Simulation summary

Mg$_3$ZnO$_4$ (Pmmm, no. 47), +1% biaxial strain in the (100) plane
functional: LDA
calculated minimum vertical band gap: 3.561 eV

Cr$_4$Co$_8$Sn$_3$Si (R-3m, no. 166)
functional: PBEsol
DOS within ~0.4 eV of E$_F$: 0.763 states/eV per atom
highest spin magnetic moment among all atomic sites: 2.264 Bohr magnetons

In5N2Sb3 (Imm2), at 3 GPa
functional: r2SCAN
DOS within ~0.2 eV of E$_F$: 0.242 states/eV per atom

VMnFe$_4$ (F-43m, no. 216), on the lattice of VMoFe4
functional: WC
remark: doubtful
DOS within ~0.2 eV of E$_F$: 0.942 states/eV per atom
spin polarisation near the Fermi level: -18.45 %
highest spin magnetic moment among all atomic sites: 3.483 Bohr magnetons

GeC$_2$N$_4$ (Pn-3m, no. 224)
functional: r2SCAN
V/N: 23.0 Å^3/atom

Fe6GaSi (P-6m2)
functional: PBEsol+DMFT
largest long-lived d-shell local moment in the paramagnetic state: 1.262 Bohr magnetons
maximum equal-time d-shell moment: 2.087 Bohr magnetons
QP mass enhancement: 3.147

CaPd$_3$Ge (Imma, no. 74)
functional: r2SCAN+rVV10
V/N: 18.0 Å^3/atom

C$_3$BrN (P2$_1$/m, no. 11), at 4 GPa
functional: r2SCAN
calculated minimum vertical band gap: 3.470 eV

CaYZn2Ga2 (P-3m1)
functional: HSE06
DOS within ~0.2 eV of E$_F$: 0.319 states/eV per atom

Li$_2$BaGeO$_4$ (I-42m, no. 121)
functional: PBEsol
lattice parameter along the a axis: 5.377 angstrom
c: 7.083 angstrom
density ρ: 4.667 g cm⁻³
avg. NN distance r$_{NN}$: 1.957 angstrom

In$_2$Al$_3$PAs$_4$ (Imm2, no. 44)
functional: PBEsol
m$_e$*: 0.08 m₀

MgO (Pm-3m)
functional: SevenNet-0 (machine-learned potential)
V/N: 9.4 Å^3/atom
expt.: MgO (Fm-3m): volume = 9.35 Å³/atom (300 K, diffraction)

Ga2AlPAs2 (Imm2), -3% biaxial strain in the (010) plane, other dimensions held
functional: PBEsol
avg. NN distance r$_{NN}$: 2.360 angstrom
d$_{min}$(P–first shell): 2.329 angstrom
maximum first-shell P–neighbour separation r$_{max}$: 2.346 angstrom

Ag$_5$In$_2$ (Cccm, no. 66)
functional: PBEsol
formation energy per atom: -0.04 eV atom⁻¹

B$_7$N$_3$Sb$_2$As$_2$ (P1, no. 1)
functional: HSE06
calculated minimum vertical band gap: 2.272 eV
median optical transition energy: 6.400 eV

BaAg$_2$TiTeS$_2$Se (P1, no. 1)
functional: PBEsol
m$_e$*: 1.36 m₀